DFT results

- Fe5Co2MnPtNi (Pm): DFT (PBEsol) highest spin magnetic moment among all atomic sites 2.713 Bohr magnetons
- tetragonal La2NiS4 (I4/mmm): HSE03 highest spin magnetic moment among all atomic sites 0.641 Bohr magnetons
- elpasolite CrCs2F6K: PBEsol+U highest spin magnetic moment among all atomic sites 2.472 Bohr magnetons
- monoclinic Ag3Ni2(100) slab (C2/m), film thickness 7.6 Å: revPBE highest spin magnetic moment among all atomic sites 0.316 Bohr magnetons
- monoclinic HfO2, N-for-O substitution (3-fold site), 6.25% N doping: DFT (PBEsol) (remark: doubtful) highest spin magnetic moment among all atomic sites 0.476 Bohr magnetons
- orthorhombic Br4CoCr3S4 (Amm2): rev-vdW-DF2 highest spin magnetic moment among all atomic sites 2.818 Bohr magnetons
- rhombohedral AlGaNP (R3m), neutral missing P atom, 28 atoms/cell: PBE+D3(BJ) highest spin magnetic moment among all atomic sites 0.143 Bohr magnetons
- monoclinic Br2Cr (C2/m): r2SCAN+rVV10 (remark: not the ground state) highest spin magnetic moment among all atomic sites 3.553 Bohr magnetons
- K2NiF4-type MnO4Sr2: DFT (PBEsol) highest spin magnetic moment among all atomic sites 2.529 Bohr magnetons; vs experimental value: ordered moment = 2.42 μB (K2NiF4 type, for Mn, along c, neutron diffraction)
- KCrSbAsS7 (P1): r2SCAN meta-GGA highest spin magnetic moment among all atomic sites 2.853 Bohr magnetons
- shandite-type Co3S2Sn2, neutral missing S atom, 28 atoms/cell: DFT (PBEsol) highest spin magnetic moment among all atomic sites 0.713 Bohr magnetons
- Be5ZnO6 (Cm), neutral Be vacancy (site 5 of 5), 36-atom cell: DFT-LDA highest spin magnetic moment among all atomic sites 0.244 Bohr magnetons
- AlSb (F-43m), neutral Al-on-Sb antisite, 32-atom cell: HSE06+D3(BJ) highest spin magnetic moment among all atomic sites 0.119 Bohr magnetons
- rhombohedral BiCrO3 (R32): r2SCAN+rVV10 highest spin magnetic moment among all atomic sites 2.443 Bohr magnetons; vs experimental value: BiCrO3 (C2/c): ordered moment = 2.55 μB (for Cr, by neutron diffraction)
- hexagonal Ge3N8Si3 (P-6), neutral missing Si atom, 28 atoms/cell: RPBE highest spin magnetic moment among all atomic sites 0.356 Bohr magnetons
- GaInO3, (100) slab, ca. 13 Å thick, in the ordered crystal's own setting, outermost In sites occupied by Gd: DFT (PBEsol) highest spin magnetic moment among all atomic sites 6.737 Bohr magnetons